{"compound": "rock-salt lithium bromide", "system": "single point on the r2SCAN geometry", "method": "r²SCAN with independent particles and HSE06's gap, at 589 nm", "refractive index": 1.85, "birefringence": 0.000, "measured": "refractive index 1.784 (at 589.3 nm)"}
{"compound": "BaTe4O9", "space_group": "C2/c", "method": "DFT (PBEsol)", "remark": "of the electrons alone, at long wavelengths", "refractive index": 2.15, "birefringence": 0.196}
{"compound": "B1 table salt", "method": "r²SCAN0", "remark": "of the electrons alone, at long wavelengths", "refractive index": 1.53, "birefringence": 0.000, "measured": "refractive index 1.53 (at 520 nm)"}
{"compound": "Ba2TbNbO6", "space_group": "I4/m, No. 87", "method": "DFT (PBEsol)", "remark": "of the electrons alone, at long wavelengths", "refractive index": 2.22, "birefringence": 0.0230}
{"compound": "barium tetratitanate", "space_group": "Pmmn, No. 59", "method": "PBE+D3", "remark": "of the electrons alone, at long wavelengths", "refractive index": 2.38, "birefringence": 0.0733, "measured": "refractive index 2.38 (orthorhombic, at 589 nm, least principal value)"}
{"compound": "pyrite FeS2", "space_group": "Pa-3", "method": "r²SCANh", "remark": "of the electrons alone, at long wavelengths", "refractive index": 3.33, "birefringence": 0.000, "measured": "refractive index 2.6 (at 550 nm)"}
{"compound": "manganese niobate", "space_group": "Pbcn, No. 60", "method": "B3LYP", "remark": "of the electrons alone, at long wavelengths", "refractive index": 2.19, "birefringence": 0.119}
{"compound": "monazite lanthanum orthophosphate", "method": "DFT (PBE)", "remark": "of the electrons alone, at long wavelengths", "refractive index": 1.88, "birefringence": 0.0697, "measured": "refractive index 1.787 (monazite, at 589 nm, middle principal value)"}
{"compound": "lithium fluoride", "space_group": "Fm-3m, No. 225", "method": "PBE+D3", "remark": "of the electrons alone, at long wavelengths", "refractive index": 1.44, "birefringence": 0.000, "measured": "refractive index 1.3915 (single crystal, at 589 nm, 293 K)"}
{"compound": "spinel disodium tungstate", "method": "r²SCANh", "remark": "of the electrons alone, at long wavelengths", "refractive index": 1.64, "birefringence": 0.000, "measured": "refractive index 1.679 (powder, at 589 nm, grain immersion)"}
{"compound": "wurtzite zinc sulphide", "method": "RPBE", "remark": "of the electrons alone, at long wavelengths", "refractive index": 2.39, "birefringence": 0.0219, "measured": "ZnS (wurtzite, P63mc): size of the birefringence 0.02; ZnS (zincblende, F-43m): refractive index 2.26 (at 3000 nm)"}
{"compound": "fergusonite LaNbO4", "space_group": "C2/c", "method": "HSE06+D3", "remark": "of the electrons alone, at long wavelengths", "refractive index": 2.06, "birefringence": 0.0958, "measured": "refractive index 2.087 (at 589 nm, least principal value)"}
{"compound": "perovskite rubidium manganese trifluoride", "system": "single point on the r2SCAN geometry", "method": "HSE06 hybrid DFT", "remark": "on the structure from r²SCAN, of the electrons alone, at long wavelengths", "refractive index": 1.50, "birefringence": 0.000, "measured": "refractive index 1.483"}
{"compound": "B2 thallium(I) chloride", "method": "RPBE", "remark": "of the electrons alone, at long wavelengths", "refractive index": 2.10, "birefringence": 0.000, "measured": "refractive index 2.247 (at 589 nm, 298 K)"}
{"compound": "YVO4", "space_group": "I41/amd", "method": "DFT-LDA", "remark": "of the electrons alone, at long wavelengths", "refractive index": 2.08, "birefringence": 0.208, "measured": "refractive index 1.98 (zircon type, at 589 nm, synthetic), size of the birefringence 0.2268 (single crystal, at 589 nm, positive uniaxial)"}
{"compound": "strontium azide", "space_group": "Fddd, No. 70", "method": "DFT-LDA", "remark": "of the electrons alone, at long wavelengths", "refractive index": 1.78, "birefringence": 0.410}
{"compound": "herzenbergite (tin(II) sulfide)", "system": "r2SCAN+rVV10 optimized structure", "method": "r2SCAN meta-GGA", "remark": "of the electrons alone, at long wavelengths", "refractive index": 3.53, "birefringence": 0.279, "measured": "SnS (Pnma): refractive index 3.6 (single crystal, doped, infrared reflectivity)"}
{"compound": "rock-salt silver(I) chloride", "system": "structure relaxed with r2SCAN+D4", "method": "r2SCAN meta-GGA", "remark": "of the electrons alone, at long wavelengths", "refractive index": 2.14, "birefringence": 0.000, "measured": "refractive index 2 (infrared)"}
{"compound": "lithium iodate", "space_group": "P6_3, No. 173", "method": "r²SCAN+D3", "remark": "of the electrons alone, at long wavelengths", "refractive index": 1.88, "birefringence": 0.129, "measured": "refractive index 1.883 (hexagonal, at 633 nm), size of the birefringence 0.15 (α, single crystal, approximate, no - ne)"}
{"compound": "CdCl2-type cobalt(II) chloride", "space_group": "R-3m, No. 166", "method": "RPBE", "remark": "it relaxed far from the starting structure; of the electrons alone, at long wavelengths", "refractive index": 1.97, "birefringence": 0.671, "measured": "refractive index 1.51 (at 630 nm)"}
{"compound": "defect stannite HgIn2Te4", "method": "DFT (PBEsol)", "remark": "of the electrons alone, at long wavelengths", "refractive index": 3.55, "birefringence": 0.0904}
{"compound": "zinc-blende cadmium telluride", "space_group": "F-43m, No. 216", "method": "B3LYP", "remark": "of the electrons alone, at long wavelengths", "refractive index": 2.73, "birefringence": 0.000, "measured": "refractive index 2.7 (mid-IR optics)"}
{"compound": "potassium fluoride", "space_group": "Fm-3m, No. 225", "system": "structure relaxed with r2SCAN+D4", "method": "r2SCAN meta-GGA", "remark": "of the electrons alone, at long wavelengths", "refractive index": 1.39, "birefringence": 0.000, "measured": "refractive index 1.357 (n infinity, electronic limit, no wavelength)"}
{"compound": "scheelite-type calcium molybdate", "space_group": "I4_1/a, No. 88", "method": "RPBE", "remark": "of the electrons alone, at long wavelengths", "refractive index": 1.92, "birefringence": 0.00356, "measured": "refractive index 1.97, size of the birefringence 0.011 (powellite, at 589 nm)"}
{"compound": "wurtzite BeO", "space_group": "P63mc", "system": "on the r2SCAN+D4 structure", "method": "r2SCAN meta-GGA", "remark": "of the electrons alone, at long wavelengths", "refractive index": 1.72, "birefringence": 0.0159, "measured": "refractive index 1.719 (hexagonal, 293 K), size of the birefringence 0.014 (single crystal)"}
{"compound": "Li2B4O7", "space_group": "I41cd", "method": "HSE06 hybrid DFT", "remark": "of the electrons alone, at long wavelengths", "refractive index": 1.55, "birefringence": 0.0518, "measured": "refractive index 1.5422 (at 1100 nm, along c, 293 K), size of the birefringence 0.055 (at 1014 nm)"}
{"compound": "Na3AlF6", "space_group": "P21/c", "method": "revPBE+D3", "remark": "of the electrons alone, at long wavelengths", "refractive index": 1.37, "birefringence": 0.00132, "measured": "refractive index 1.33 (visible spectrum), size of the birefringence 0.001 (cryolite, monoclinic, at 589 nm, maximum birefringence)"}
{"compound": "hexagonal perovskite Ba3MgSb2O9", "method": "DFT (PBE)", "remark": "of the electrons alone, at long wavelengths", "refractive index": 2.00, "birefringence": 0.0401}
{"compound": "Sr2YNbO6", "space_group": "P21/c", "method": "HSEsol", "remark": "of the electrons alone, at long wavelengths", "refractive index": 2.01, "birefringence": 0.00976}
{"compound": "spinel cadmium chromium sulfide", "method": "revPBE+D3", "remark": "D3 may have made this false; of the electrons alone, at long wavelengths", "refractive index": 3.17, "birefringence": 0.000, "measured": "refractive index 2.97 (polycrystal, at 1500 nm, hot-pressed)"}
{"compound": "gray selenium", "method": "DFT (PBEsol)", "remark": "of the electrons alone, at long wavelengths", "refractive index": 4.84, "birefringence": 1.01, "measured": "refractive index 2.78 (trigonal, in the basal plane, 300 K, from 9 to 23 um), size of the birefringence 1.04 (trigonal)"}
{"compound": "1T-zirconium(IV) sulfide", "space_group": "P-3m1, No. 164", "method": "DFT (PBEsol)", "remark": "of the electrons alone, at long wavelengths", "refractive index": 3.15, "birefringence": 1.03, "measured": "refractive index 1.74 (at 589 nm, least principal value)"}